r²SCAN predicts that C3 Ge1 Si3 Sn1 (space group P3m1) (3 GPa) has an average volume per atom of 13.8 A^3/atom.

MACE-MPA-0 (machine-learned potential) predicts that Al2 Ir1 (space group P4/mmm) (uniaxial [110] strain of +0.5%) has an average volume per atom of 17.0 A^3/atom.

SevenNet-l3i5 (machine-learned potential) predicts that Ta2Nb2CN3 (space group P-6m2) (+1.6% biaxial strain in the (0001) plane) has an average volume per atom of 11.3 A^3/atom.

PBEsol predicts that C3 Ta1 W1 Zr1 (space group P-3m1) (uniaxial [1-100] strain of -0.8%) has an average volume per atom of 11.2 A^3/atom.

PW91+U predicts that CaCoO2 (space group P4/mmm) (remark: doubtful) has an average volume per atom of 12.1 A^3/atom.

PET-OMat-S (machine-learned potential) gives Al1 In1 N5 Sc3 (space group Imm2) an average volume per atom of 11.3 A^3/atom.

MACE-MPA-0 (machine-learned potential) predicts that Fe2CoMn (space group P4/mmm) has an average volume per atom of 11.3 A^3/atom.

In experiments on BN (F-43m), the volume is 5.91 Å³/atom (diffraction). rev-vdW-DF2 predicts that BN (space group P-6m2) (started as WC type) has an average volume per atom of 5.9 A^3/atom.

In experiments on Au7 In3 (P-3), the volume is 18.32 Å³/atom (diffraction). PET-OMat-S (machine-learned potential) predicts that Au7 In3 (space group C2) has an average volume per atom of 19.4 A^3/atom.

PBEsol predicts that Co2 Ni2 Ru1 Si10 (space group R3m) has an average volume per atom of 13.1 A^3/atom.

r²SCAN+rVV10 gives Ga1 In1 S2 (space group P-6m2) an average volume per atom of 23.8 A^3/atom.

MACE-MPA-0 (machine-learned potential) predicts that Ca1 Hf1 Mg4 (space group P-6m2) has an average volume per atom of 24.9 A^3/atom.

PET-MAD-S 1.6 (machine-learned potential) gives S2 Zr1 (space group I41/amd) an average volume per atom of 24.0 A^3/atom.

SevenNet-0 (machine-learned potential) predicts that RuCu (space group P-6m2) has an average volume per atom of 13.3 A^3/atom.

CHGNet 0.3.0 (machine-learned potential) predicts that MgSnPbBr6 (space group P312) (at 4 GPa) (remark: doubtful: it relaxed to a cell whose proportions differ from the given one's by over 8%) has an average volume per atom of 28.8 A^3/atom.

LDA gives AgAlSeS (space group I212121) an average volume per atom of 21.7 A^3/atom.

SevenNet-0 (machine-learned potential) gives Mo2 Ru3 (space group R-3m) an average volume per atom of 14.8 A^3/atom.

PBEsol gives P2 S5 (space group Fdd2) an average volume per atom of 24.5 A^3/atom.

PBEsol predicts that Pt2 Se4 Ta1 Te2 (space group C2/m) has an average volume per atom of 23.4 A^3/atom.

MACE-MPA-0+D3(BJ) (machine-learned potential) gives In1 O4 Sc1 Zn1 (space group R3m) an average volume per atom of 12.8 A^3/atom.

PBE gives TaSiC2 (space group P63mc) (at 12 GPa) an average volume per atom of 11.8 A^3/atom.

MACE-MPA-0+D3(BJ) (machine-learned potential) gives C6 Si5 Sn1 (space group P3m1) (uniaxial [0001] strain of +2.4%) an average volume per atom of 11.4 A^3/atom.

PBE+D3(BJ) predicts that S2 Se2 Sn1 Zr1 (space group Cm) ((100) biaxial strain, ε = +2.4%) has an average volume per atom of 24.3 A^3/atom.

PBEsol predicts that Cd1 O6 Ta1 V1 (space group P-1) has an average volume per atom of 12.5 A^3/atom.

PBE gives In2GaAlS6 (space group R3) an average volume per atom of 20.3 A^3/atom.

PET-OMAD-S (machine-learned potential) predicts that Au2In3Sn (space group R-3m) (R-3m order with 50% unlike pairs) has an average volume per atom of 23.6 A^3/atom.

PBE predicts that Ti2NbTaSi4 (space group Pmmm) has an average volume per atom of 15.3 A^3/atom.

As measured, Ag1 Bi1 S2 (P-3m1) has a volume of 22.79 Å³/atom (diffraction). PBE gives Ag1 Bi1 S2 (space group R-3m) an average volume per atom of 22.6 A^3/atom.

PBEsol predicts that Mo1 Nb1 W1 (space group P3m1) (6 GPa) has an average volume per atom of 15.7 A^3/atom.

PBEsol predicts that YInN2 (space group Cm) has an average volume per atom of 13.4 A^3/atom.

PBE predicts that Mo1 Nb3 W2 (space group P3m1) (uniaxial [11-20] strain of -0.8%) has an average volume per atom of 16.9 A^3/atom.

r²SCAN predicts that Hf2 Si10 W3 (space group C2/m) has an average volume per atom of 14.4 A^3/atom.